{"formula": "Au2In3Bi2", "sg": "Fmm2, no. 42", "xc": "GGA-PBEsol", "density of states within about 0.2 eV of the Fermi level [states/eV per atom]": 0.442}
{"formula": "Fe2CoNi", "sg": "P4/mmm", "xc": "GGA-PBEsol", "density of states within about 0.2 eV of the Fermi level [states/eV per atom]": 1.187, "mean Fermi velocity [10⁵ m/s]": 2.353, "spin polarisation near the Fermi level [%]": -75.34, "largest spin moment on one atom [μB]": 2.661}
{"formula": "Ni2AuIn4", "sg": "R-3m, no. 166", "xc": "r²SCAN", "density of states within about 0.2 eV of the Fermi level [states/eV per atom]": 0.466, "shear modulus (Hill average) [GPa]": 29.33, "Young's modulus (Hill average) [GPa]": 79.56, "elastic constant C11 [GPa]": 118.1, "elastic constant C12 [GPa]": 76.69, "elastic constant C13 [GPa]": 76.31}
{"formula": "Y2AgGe6", "sg": "Amm2, no. 38", "xc": "r²SCAN", "remark": "doubtful: the k-mesh, or the interpolation on it, may be too coarse", "density of states within about 0.2 eV of the Fermi level [states/eV per atom]": 0.256}
{"formula": "delta-WN", "case": "+3% [0001] uniaxial strain", "xc": "TPSS", "density of states within about 0.2 eV of the Fermi level [states/eV per atom]": 0.538, "mean Fermi velocity [10⁵ m/s]": 6.999}
{"formula": "Zr2Ru3IrSi2Ge", "sg": "Amm2, no. 38", "xc": "r²SCAN", "density of states within about 0.2 eV of the Fermi level [states/eV per atom]": 0.470}
{"formula": "Ni", "sg": "Fm-3m, no. 225", "xc": "AM05", "density of states within about 0.2 eV of the Fermi level [states/eV per atom]": 1.677, "mean Fermi velocity [10⁵ m/s]": 2.837, "spin polarisation near the Fermi level [%]": -80.26, "largest spin moment on one atom [μB]": 0.689, "observed": "ordered moment = 0.62 μB (for Ni, neutron scattering)"}
{"formula": "TiSnSSe3", "sg": "Cm", "xc": "r2SCAN+D3(BJ)", "density of states within about 0.2 eV of the Fermi level [states/eV per atom]": 0.241}
{"formula": "YPb3", "sg": "Pm-3m, no. 221", "xc": "rev-vdW-DF2", "remark": "doubtful", "density of states within about 0.2 eV of the Fermi level [states/eV per atom]": 0.562, "mean Fermi velocity [10⁵ m/s]": 5.990}
{"formula": "Hf3NbCN3", "sg": "Amm2, no. 38", "case": "(001) biaxial strain, ε = -0.5%", "xc": "r²SCAN", "density of states within about 0.2 eV of the Fermi level [states/eV per atom]": 0.286, "energy relative to the unstrained cell [meV/atom]": 1.243, "mean in-plane stress, positive in tension [GPa]": -3.439}
{"formula": "Ag3In2Sn2", "sg": "I4mm, no. 107", "case": "(001) biaxial strain, ε = +2%", "xc": "SCAN", "density of states within about 0.2 eV of the Fermi level [states/eV per atom]": 0.317}
{"formula": "Ti3MoCN", "sg": "Amm2, no. 38", "xc": "optB88-vdW", "density of states within about 0.2 eV of the Fermi level [states/eV per atom]": 0.533}
{"formula": "In4SeS", "sg": "Amm2", "case": "+0.5% biaxial strain in the (001) plane", "xc": "r2SCAN+SOC", "density of states within about 0.2 eV of the Fermi level [states/eV per atom]": 0.209}
{"formula": "Pt3TeSe3S2", "sg": "Cm, no. 8", "xc": "r²SCAN", "density of states within about 0.2 eV of the Fermi level [states/eV per atom]": 0.158}
{"formula": "CoNi4Al5", "sg": "P3m1, no. 156", "case": "-3.6% equibiaxial strain in (0001), other strain components zero", "xc": "r²SCAN", "density of states within about 0.2 eV of the Fermi level [states/eV per atom]": 0.560, "spin polarisation near the Fermi level [%]": -21.24, "largest spin moment on one atom [μB]": 1.428}
{"formula": "Ca2Ni3", "sg": "P-3m1", "case": "on the lattice of Sr2Ni3", "xc": "HSE", "density of states within about 0.2 eV of the Fermi level [states/eV per atom]": 0.581}